First-principles data

TiNbRu (I4mm) / HSE06 / average volume per atom 15.6 Å^3/atom
In₃Al₂AsSb₄ (R3m) / HSE06 / average volume per atom 31.3 Å^3/atom
Hf₂TaWSi₂ (P-4m2) / HSE06 / average volume per atom 17.2 Å^3/atom
Bi₂O₂Se (I4/mmm) / PET-OMat-S (machine-learned potential) / average volume per atom 19.1 Å^3/atom [experiment: volume = 18.49 Å³/atom (diffraction)]
RaCd₂P₂ (P-3m1) / r²SCAN / average volume per atom 26.8 Å^3/atom
YGaCO (R-3m), uniaxial [1-100] strain of -1.5% / CHGNet 0.3.0 (machine-learned potential) / average volume per atom 14.0 Å^3/atom
Rb2SeCl4I2 (I4/m) / PBEsol / average volume per atom 32.2 Å^3/atom
MgLaAg2 (R-3m) / SCAN+rVV10 / average volume per atom 23.5 Å^3/atom
Ti₃Sn (Pm-3m) / HSE06 / average volume per atom 17.8 Å^3/atom
MgSiO₃ (R3c), under 1.5 GPa / PET-OMat-S (machine-learned potential) / average volume per atom 8.6 Å^3/atom [experiment: MgSiO3 (Pbca) at ambient pressure: volume = 10.39 Å³/atom (diffraction)]
InGa₂AlSb₄ (Amm2) / LDA / average volume per atom 29.4 Å^3/atom
SnP (C2/m) / r²SCAN+rVV10 / average volume per atom 25.4 Å^3/atom
TiSnPtSe₆ (P3m1) / r²SCAN+D3(BJ) / average volume per atom 23.3 Å^3/atom
PtRu (R-3m) / LDA / average volume per atom 13.9 Å^3/atom
ordered Si₀.₇₅Ge₀.₂₅S₂ (I-42m) / MACE-MPA-0+D3(BJ) (machine-learned potential) / average volume per atom 20.8 Å^3/atom
TiRh₂In (P4/mmm) / MS-PBEl / average volume per atom 15.7 Å^3/atom
ZrTiS4Br4 (C2) / r²SCAN+rVV10 / average volume per atom 25.3 Å^3/atom
TiCuGeSi (P4/nmm) / r²SCAN / average volume per atom 14.3 Å^3/atom
Ta₂NbAu₆Ga₃ (Cmmm) / MACE-MPA-0 (machine-learned potential) / average volume per atom 17.2 Å^3/atom
SrCaBiI (R3m) / r²SCAN / average volume per atom 38.7 Å^3/atom
CdCuSi (F-43m) / LDA / average volume per atom 16.8 Å^3/atom
SrNiH₆ (R-3m) / PBEsol / average volume per atom 8.9 Å^3/atom
BeAu₂Br₄ (I-42m) / SCAN+rVV10 / average volume per atom 26.8 Å^3/atom
TiIr (Pmma) / MACE-MPA-0 (machine-learned potential) / average volume per atom 15.1 Å^3/atom [experiment: TiIr (P4/mmm): volume = 14.74 Å³/atom (diffraction)]